{"formula": "A15 Nb3Si", "sg": "Pm-3n", "case": "+1.6% uniaxial strain along [001]", "xc": "MN15-L", "calculated electronic band gap [eV]": 0.00, "lab value": "unstrained Nb3Si (A15, Pm-3n): band gap 0 eV (a metal, no gap)"}
{"formula": "SnHf4S6Se4", "sg": "P3m1", "case": "0.5 GPa", "xc": "r2SCAN-L", "calculated electronic band gap [eV]": 0.81}
{"formula": "Au2NaK3As2", "sg": "Pm", "case": "8 GPa", "xc": "r2SCAN meta-GGA", "calculated electronic band gap [eV]": 0.70}
{"formula": "Ti3S", "sg": "P6322", "case": "on the lattice of Zr3S", "xc": "HISS+SOC", "calculated electronic band gap [eV]": 0.00, "lab value": "unstrained Ti3S (phase not stated): band gap 0 eV (metallic, no gap)"}
{"formula": "ZrTaNi2Ge4", "sg": "P4mm", "case": "+3.6% shear strain between [001] and [100]", "xc": "DFT-LDA", "calculated electronic band gap [eV]": 0.00}
{"formula": "PbO", "sg": "Fm-3m", "case": "lattice fixed to that of BaO", "xc": "PBE0", "calculated electronic band gap [eV]": 1.22, "lab value": "unstrained PbO (P4/nmm): band gap 1.94 eV (300 K, optical absorption)"}
{"formula": "SnIrF6", "sg": "R-3", "case": "on the lattice of PbIrF6", "xc": "HSE06 hybrid DFT", "remark": "doubtful", "calculated electronic band gap [eV]": 0.44}
{"formula": "CsRbMgI4", "sg": "Cmcm", "xc": "WC", "calculated electronic band gap [eV]": 2.63}
{"formula": "LiAlO2", "sg": "R3m", "xc": "r2SCAN meta-GGA", "calculated electronic band gap [eV]": 2.77}
{"formula": "Re5Al", "sg": "Cmmm", "xc": "AM05", "calculated electronic band gap [eV]": 0.00}
{"formula": "SnHgAgCuTe4", "sg": "I-4", "case": "under biaxial strain of +1.5% in the (001) plane", "xc": "BEEF-vdW", "calculated electronic band gap [eV]": 0.00}
{"formula": "SrKGeO3F", "sg": "P-6m2", "xc": "B3LYP", "calculated electronic band gap [eV]": 4.66}
{"formula": "modified spinel Mg2SiO4", "case": "5 GPa", "xc": "HSE06 hybrid DFT", "calculated electronic band gap [eV]": 6.83, "lab value": "Mg2SiO4 (forsterite, Pnma) at ambient pressure: band gap 8.7 eV (300 K, normal-incidence specular reflectance)"}
{"formula": "PbSnBe2As4", "sg": "I-4", "case": "4 GPa", "xc": "HSE12s", "calculated electronic band gap [eV]": 0.51}
{"formula": "NiRbO6I", "sg": "P312", "case": "1.5 GPa", "xc": "DD-RSH-CAM", "calculated electronic band gap [eV]": 4.72}
{"formula": "ZrS", "sg": "P4/nmm", "case": "+3% biaxial strain in (110), no Poisson relaxation", "xc": "HSE06 hybrid DFT", "calculated electronic band gap [eV]": 0.00, "lab value": "unstrained ZrS (NaCl type, Fm-3m): band gap 0 eV (a metal, no gap)"}
{"formula": "FeBa2O5", "sg": "I4mm", "case": "collinear up-up-down state", "xc": "DFT-LDA", "calculated electronic band gap [eV]": 0.00}
{"formula": "C16H4Cl4N4", "sg": "P-1", "case": "under biaxial strain of +0.5% in the (010) plane", "xc": "evGW0@r2SCAN", "calculated electronic band gap [eV]": 3.32}
{"formula": "Pb5CdSn2S8", "sg": "Cm", "xc": "DFT-LDA", "calculated electronic band gap [eV]": 0.56}
{"formula": "bixbyite In2O3", "sg": "Ia-3", "xc": "PBEsol+D3", "calculated electronic band gap [eV]": 1.02, "lab value": "band gap 2.89 eV"}
{"formula": "C7H5F2NO", "sg": "P21", "case": "4 GPa", "xc": "rVV10", "calculated electronic band gap [eV]": 3.25}
{"formula": "Al2InBN4", "sg": "Cm", "xc": "HSE06@PBE", "calculated electronic band gap [eV]": 3.28}
{"formula": "SnCdMg4S6", "sg": "P2/m", "xc": "HSE12s", "calculated electronic band gap [eV]": 1.21}
{"formula": "NbIrPb", "sg": "F-43m", "xc": "HSE06 hybrid DFT", "calculated electronic band gap [eV]": 1.39}
{"formula": "Ga3In2P2Sb3", "sg": "R3m", "case": "lattice fixed to that of In2Al3P2Sb3", "xc": "r2SCAN meta-GGA", "calculated electronic band gap [eV]": 0.00}
{"formula": "Al8Ru2Ni3Rh3", "sg": "P4mm", "xc": "r2SCAN+rVV10", "calculated electronic band gap [eV]": 0.00}
{"formula": "Ga4InP3Sb2", "sg": "Imm2", "xc": "HSE06 hybrid DFT", "calculated electronic band gap [eV]": 0.77}
{"formula": "Os2Er", "sg": "Fd-3m", "xc": "PBEsol+U", "calculated electronic band gap [eV]": 0.00}
{"formula": "Hf2CSe MAX phase", "case": "under biaxial strain of +2.4% in the (0001) plane", "xc": "HSE03", "calculated electronic band gap [eV]": 0.00}
{"formula": "Sn2Ta3Zr", "sg": "Fmm2", "xc": "r2SCAN meta-GGA", "calculated electronic band gap [eV]": 0.00}
{"formula": "TaW3Mo4Ru4Pt4", "sg": "Immm", "xc": "DFT (PBEsol)", "calculated electronic band gap [eV]": 0.00}
{"formula": "Cs2TlCl5", "sg": "I4mm", "xc": "DFT-LDA", "calculated electronic band gap [eV]": 1.73}